rhombohedral PbSiBi₂ (space group R3m), lattice fixed to that of PbGeBi₂ / PBE+D3(BJ) (remark: doubtful: it relaxed to a cell whose proportions differ from the given one's by over 8%) / calculated band gap: 0.00 eV
2H-tungsten disulfide / optB88-vdW / K0: 60 GPa [measured: bulk modulus 61 GPa]
tetragonal Co₂Ni₃Si₁₀ (space group I4/mmm), under an applied pressure of 6 GPa / LAK / volume per atom: 12.5 A^3/atom
tetragonal strontium copper tungstate (space group I4/m) / GGA-PBE / calculated band gap: 0.00 eV
orthorhombic MgZn₂Se₃ (space group Imm2) / HSE06@PBE / calculated band gap: 2.68 eV
monoclinic ordered Hf₀.₂₅Zr₀.₂₅Ti₀.₅O₂ (space group Pm), ε_[010] = -0.75%, uniaxial / GGA-PBEsol (remark: doubtful) / directionally averaged hole effective mass (harmonic mean): 7.077 mₑ
hexagonal manganese selenide (space group P6₃/mmc), ε_[0001] = +0.5%, uniaxial / GGA-PBEsol (remark: without LO-TO splitting) / highest optical phonon frequency at Γ: 194 cm-1
rhombohedral ordered Ga₁.₅Al₀.₅O₃ (space group R3), [11̄00] axis strained by +2.4%, remaining dimensions unchanged / GFN1-xTB (tight binding) / E_strain: 3.910 meV atom⁻¹ / σ_uniaxial (tensile > 0): 4.794 GPa
gamma-TaNO / MACE-MPA-0 (machine-learned potential) / volume per atom: 13.9 A^3/atom [measured: volume 13.51 Å³/atom (diffraction)]
trigonal Cd₄Zn₂S₅Te (space group P3m1), under an applied pressure of 0.5 GPa / Stillinger-Weber (force field) / volume per atom: 24.3 A^3/atom
cubic BaCo₄P₁₂ (space group Im3̄) / GGA-PBE / volume per atom: 14.4 A^3/atom
Tl3SbTe3 (space group R3m) / GGA-PBE / volume per atom: 37.8 A^3/atom
WMoS4, sheet, +1.5% biaxial strain in its plane / HSE06 hybrid DFT / electron affinity (EA): 4.27 eV
CsCl-type SiRu (space group Pm-3m), +1.6% biaxial strain in the (001) plane / PET-OMat-S (machine-learned potential) / lowest zone-center optical phonon frequency (negative if imaginary): 208.7 cm-1
rock-salt lithium hydride, under biaxial strain of -3.6% in the (111) plane / GGA-PBE / E_strain: 7.489 meV atom⁻¹ / average in-plane stress (tensile positive): -4.446 GPa
mawbyite (H₂PbFe₂As₂O₁₀) / GGA-PBE / ΔHf: -1.18 eV per atom
orthorhombic Cu₂CdSnTe₂S₂ (space group Fmm2), under biaxial strain of +2% in the (001) plane / HSE06+D3(BJ)-ATM / calculated smallest valence-to-conduction band gap at the same k-point: 0.527 eV
Ga3Al2PAs4 (space group R3m), +2% uniaxial strain along [0001], other dimensions held / GGA-PBE / average nearest-neighbor distance: 2.466 angstrom / shortest P nearest-neighbour distance: 2.417 angstrom / longest P bond length in the first coordination shell: 2.451 angstrom
monoclinic zirconium tetrabromide (space group P2/c), under biaxial strain of -1.5% in the (001) plane / r²SCAN+D3(BJ) (remark: doubtful) / directionally averaged hole effective mass (harmonic mean): 1.244 mₑ
trigonal ZrSi₇C₈ (space group P3m1) / PET-OMat-S (machine-learned potential) / lowest zone-center optical phonon frequency (negative if imaginary): 38.47 cm-1
W3MoO12 (space group P4) / r2SCAN meta-GGA / calculated smallest valence-to-conduction band gap at the same k-point: 0.717 eV
tetragonal Ta₅Ge₃ (space group I4/mcm) / revPBE / calculated band gap: 0.00 eV [measured: band gap 0 eV (α, metallic, no gap)]
Na2PO8Cl (space group P3) / MACE-MPA-0 (machine-learned potential) (remark: without LO-TO splitting) / highest optical phonon frequency at Γ: 1098 cm-1
rhombohedral ordered In₁.₅Ga₀.₅O₃ (space group R3), under biaxial strain of +2% in the (0001) plane / GGA-PBE / average in-plane stress (tensile positive): 6.152 GPa